Simulation summary

B2 AlNi | SevenNet-0 (machine-learned potential) | average volume per atom 12 A^3/atom; vs expt.: volume = 11.96 Å³/atom (diffraction)